DFT results

In the lab, LaWN3 (R3c) shows a band gap of 1.2 eV (powder). At the HSE06 level, rhombohedral LaWN₃ shows a calculated band gap of 2.03 eV.
According to r2SCAN+rVV10, a (101̄4) slab of rhombohedral HgSn₂As₂ in R3̄m, No. 166 has a surface energy of 0.50 J/m².
According to r2SCAN+U, with HSE06's ε∞, WMoO4 in Cmmm has a static dielectric constant of 31.6.
At the r2SCAN level, tetragonal Zr₂Co in I4/mcm, No. 140 shows a density of 7.18 g/cm³, an energy above competing phases of 46 meV/atom, a cohesive energy of 5.54 eV/atom and a states at Fermi level of 0.85 per eV per atom.
At the r2SCAN+U level, cubic YbCu₃Mn₄O₁₂ in Im3̄, No. 204 shows a largest atomic moment of 2.85 μB, a magnetisation of 0.67 T and a size of the spin polarisation at Fermi level of 100 %.
According to r2SCAN+rVV10, NaCd3 in Fm-3m has a net magnetic moment of 0.00 μB per atom.
At the r2SCAN level, the (100) surface of YAG (Y3Al5O12) in Ia-3d (remark: may be polar) shows a surface energy of 2.56 J/m².
According to r2SCAN+rVV10, from the Fermi surface, orthorhombic CoTaTe₅ in Cmcm, No. 63 has a mean plasma frequency of 2.85 eV.
At the r2SCAN level, tetragonal CaScBi in P4/nmm, No. 129 (wavelength: 633, thickness: 10) shows a mean absorption of a small sphere in water from 400 to 700 nm of 10.4 μm² per μm³, a mean absorption of a small sphere in water from 700 to 1350 nm of 5.6 μm² per μm³ and a mean ε2 of the transitions between bands from 800 to 2500 nm of 10.4.
According to r2SCAN+rVV10, a (011) slab of orthorhombic TiSnTe₄ in Cmc2₁, No. 36 has a surface energy of 0.33 J/m².
At the r2SCAN+rVV10 level, tetragonal ZnBeTe₂ in P4̄m2, No. 115 shows a lattice thermal conductivity in its best direction at 300 K by the Boltzmann equation in r2SCAN of 22.65 W/(m K) and a rise in the lattice thermal conductivity in r2SCAN with dispersion forces at 300 K with one isotope of each element of 9.5 %.
At the r2SCAN level, monoclinic SrGe₄O₉ in C2, No. 5 shows an electronic permittivity by r2SCAN of 3.25.
According to r2SCAN, kesterite Cu₂BeSnSe₄ (temperature: 600, carriers: electrons, doping: 19) has a ratio of the best axis's peak power factor with electrons at 600 K by AMSET to the worst axis's at that doping of 1.6, an electrons' deformation potential of 4.5 eV, an electronic permittivity, as AMSET was given it of 11.0, a static permittivity, as AMSET was given it of 13.3 and a polar phonon's effective energy of 28 meV.
According to Eliashberg theory (on r2SCAN's linear response, with PBEsol's spin-orbit correction), mitrofanovite Pt₃Te₄ has a Sommerfeld coefficient γ in r2SCAN, with any correction for spin-orbit coupling of 7.06 mJ/(mol K²), a superconducting temperature by anisotropic Eliashberg theory in r2SCAN, with any correction for spin-orbit coupling of 0.0 K, an electron-phonon coupling λ in r2SCAN, with any correction for spin-orbit coupling of 0.31, a superconducting temperature by isotropic Eliashberg theory in r2SCAN, with any correction for spin-orbit coupling of 0.0 K, a product of λ and the phonons' mean square energy of 51.6 meV² and a logarithmic mean energy of the phonons that couple in r2SCAN, with any correction for spin-orbit coupling of 10.0 meV.
According to PBEsol, with the gap widened to HSE06's, HfSnS3 in Pnma has an electronic permittivity with the gap widened to HSE06's of 8.8 and a static permittivity with the gap widened to HSE06's of 23.5.
At the r2SCAN level, orthorhombic CaGa₂S₄ in Cccm, No. 66 shows an electronic permittivity by r2SCAN of 5.17.
At the r2SCAN level, Ruddlesden–Popper Ba₃Zr₂O₇ shows a lattice thermal conductivity along a at 300 K by the Boltzmann equation in r2SCAN of 3.67 W/(m K), a lattice thermal conductivity along b at 300 K by the Boltzmann equation in r2SCAN of 3.67 W/(m K), a lattice thermal conductivity along c at 300 K by the Boltzmann equation in r2SCAN of 2.03 W/(m K), a free path beyond which half of the heat is carried at 300 K by the Boltzmann equation in r2SCAN of 3.6 nm, a mean lattice thermal conductivity with one isotope of each element at 300 K by the Boltzmann equation in r2SCAN of 3.13 W/(m K) and a share of the heat-carrying phonons' scattering that is by four-phonon collisions at 300 K by the Boltzmann equation in r2SCAN of 20.7 %.
Measurements on Na3BiO4 (P2/c) find a formation enthalpy of -291 kcal/mol (298 K). At the r2SCAN level, monoclinic Na₃BiO₄ in P2/c, No. 13 shows a formation energy of -1.53 eV per atom.
According to r2SCAN, orthorhombic ZrNiB₄ in Cmmm, No. 65 has a spin polarisation of the current, negative for the minority spin of 0.00 %, a lowest plasma frequency of any direction of 2.83 eV, a highest plasma frequency of any direction of 4.17 eV, a resistivity times mean free path of 16.7 10⁻¹⁶ Ω m², a resistivity times mean free path, along the best axis of 12.2 10⁻¹⁶ Ω m² and a resistivity times mean free path, along the worst axis of 22.2 10⁻¹⁶ Ω m².
According to G₀W₀@r2SCAN, with spin-orbit coupling where it matters, at 300 K, alpha-PbO in P4/nmm, No. 129 has a density-of-states mass of the electrons by G0W0 of 0.66 mₑ.
At the r2SCAN level, cubic Ni₇Zn₆Ge₂ in Fd3̄m, No. 227 shows a bulk modulus of 159 GPa.
According to r2SCAN, cubic Co₇ZnN₂ in Fm3̄m, No. 225 has a bulk modulus of 224 GPa.
According to r2SCAN, cubic Sc₄Rh₇As₆ in Im3̄m, No. 229 has a density of 8.31 g/cm³, an energy above competing phases of -21 meV/atom, a cohesive energy of 5.23 eV/atom and a states at Fermi level of 0.40 per eV per atom.
At the r2SCAN+U level, orthorhombic VSO₄ in Cmcm, No. 63 shows a bulk modulus of 83 GPa.
According to HSE06, tetragonal BeZnPb₂As₄ in I4̄, No. 82 has a calculated least direct gap of 0.18 eV.
At the DD-r2SCANH with spin-orbit coupling level, monoclinic In₂TeS₄ in C2/m, No. 12 shows an excess of the least direct gap over the band gap by DD-r2SCANH of 0.26 eV.
At the r2SCAN level, AgCu2TaS4 in P-42m shows a calculated band gap of 2.01 eV.
At the r2SCAN level, tetragonal Sc₃Rh₄Cu in P4/mmm, No. 123 shows a net magnetic moment of 0.00 μB per atom.
According to r2SCAN0, cubic Dy₂Ti₂O₇ in Fd3̄m, No. 227 has a static dielectric constant of 83.8.
At the r2SCAN+rVV10 level, orthorhombic FeTi₆N₄ in Cmcm, No. 63 shows a shear modulus of 159 GPa and a Young's modulus of 393 GPa.
According to HSE06, Na6MgO4 in P63mc has a calculated band gap of 3.80 eV.
According to r2SCAN, tetragonal NdCoGa₅ in P4/mmm, No. 123 has a bulk modulus of 91 GPa.